Simulation summary

1. CoAl2O4 (space group Fd-3m): HSE06 formation energy per atom -2.7 eV per atom; vs experiment: formation enthalpy -1948.9 kJ/mol (298 K)
2. tetragonal Y2Hf2O5Se2 (space group I4/mmm): r²SCAN shear modulus 57 GPa, Young modulus 148 GPa
3. monoclinic Pd3AgBi intermetallic (space group P2_1/m): PBEsol total magnetic moment per atom 0.0 μB per atom
4. MgSc2Se4 spinel: PBEsol, with HSE06's band energies acoustic-phonon contribution to the hole resistivity, to the nearest 5% 5 %, momentum scattering time of holes 18 fs, hole mobility along the highest-mobility axis (full matrix elements) 41 cm²/Vs, abs(S) at n_h = 10¹⁸ cm⁻³ (same model) 460 μV/K, HSE06 valence-band density-of-states mass 1.10 m_e, μ_W for holes 47 cm²/Vs
5. YPb2 (space group Cmcm): r²SCAN calculated density 9.76 g/cc, ΔE vs. competing phases -11 meV/atom, atomisation energy per atom 3.76 eV per atom, DOS at the Fermi level 0.45 per eV per atom
6. tetragonal AgAl3As2Te2 (space group P-4m2): r²SCAN phonon thermal conductivity κ_ph in the direction where it is highest, from the Boltzmann equation with r2SCAN at 300 K 3.56 W/m·K
7. orthorhombic calcium zinc oxide Ca3ZnO (space group Imma): r²SCAN cell volume per atom 22 Å³ per atom
8. Th3P4-type Hf3N4: r²SCAN cell volume per atom 11 Å³ per atom; vs experiment: volume 10.75 Å³/atom (diffraction)
9. tetragonal copper iron iodide Cu2FeI4 (space group I-42m): HSE06 calculated E_gap 2.5 eV
10. rhombohedral Mo3Te3Br (space group R-3): Boltzmann equation in r²SCAN+rVV10 fractional contribution of intermode tunnelling to κ_ph at T = 300 K from the phonon Boltzmann equation in r2SCAN 1.64 %, average phonon broadening relative to mode frequency at 300 K from the BTE with the r2SCAN functional 1.10 %
11. CaRuO4 (space group P2/c): HSE06 calculated E_gap 1.9 eV
12. triclinic Mn2Fe3Al4 intermetallic (space group P1): r²SCAN shear modulus 58 GPa, Young modulus 150 GPa
13. orthorhombic calcium aluminum oxide Ca2Al2O5 (space group Ima2): r²SCAN+rVV10 incompressibility 159 GPa
14. NiAs2O4 (space group P42/mbc), (210) surface: r²SCAN+U surface energy 0.5 J/m2
15. tetragonal hafnium tungsten oxide HfWO4 (space group I4_1/amd): Boltzmann equation in r²SCAN+U off-diagonal share of the phonon thermal conductivity at 300 K in an r2SCAN+U BTE calculation 7.11 %, r2SCAN+U BTE mode-averaged phonon linewidth normalized by frequency at 300 K 2.22 %
16. trigonal sodium lithium zinc sulfide NaLiZnS2 (space group P3m1): r²SCAN ion-clamped dielectric constant (r²SCAN) 4.37
17. 6H-Ba4Ta2O9 (space group P6_3/m): r²SCAN calculated density 6.59 g/cc, ΔE vs. competing phases -15 meV/atom, atomisation energy per atom 6.52 eV per atom
18. Sr6Y3Cu8FeO22 (space group Pmm2): r²SCAN+U calculated density 5.78 g/cc, ΔE vs. competing phases 41 meV/atom, DOS at the Fermi level 0.24 per eV per atom
19. tetragonal magnesium arsenide MgAs2 (space group I4_122): r²SCAN+rVV10 incompressibility 44 GPa
20. orthorhombic Sr2Au3Bi intermetallic (space group Pmmn): r²SCAN incompressibility 51 GPa
21. orthorhombic Li2GeSe3 (space group Cmc2_1): r²SCAN formation energy per atom -0.9 eV per atom
22. orthorhombic SnSe (space group Pnma), gap: HSE06, wavelength: 589, thickness: 500: an independent-particle absorption spectrum (r²SCAN+rVV10, shifted to HSE06's gap) calculated optical absorption edge minus bandgap 0.36 eV, real part of the complex refractive index at 589 nm 5.09, refractive-index anisotropy at 589 nm 0.704; vs experiment: refractive index 3.9 (orthorhombic distorted rock salt, 300 K)
23. double perovskite Sr2MgWO6 (space group I4/m): Boltzmann equation in r²SCAN fractional contribution of intermode tunnelling to κ_ph at T = 300 K from the phonon Boltzmann equation in r2SCAN 15.61 %, κ_ph anisotropy ratio (max/min, 300 K, r2SCAN-BTE) 1.22, lattice thermal conductivity along the least conductive direction at 300 K (BTE, r2SCAN) 2.54 W/m·K, mean fractional phonon linewidth ⟨Γ/ω⟩ at T = 300 K from r²SCAN 3.6 %, mean κ_lat at T = 300 K obtained by solving the phonon Boltzmann equation with r2SCAN force constants 2.73 W/m·K
24. orthorhombic hafnium zirconium nitride Hf2ZrN4 (space group Pnma): r²SCAN cell volume per atom 12 Å³ per atom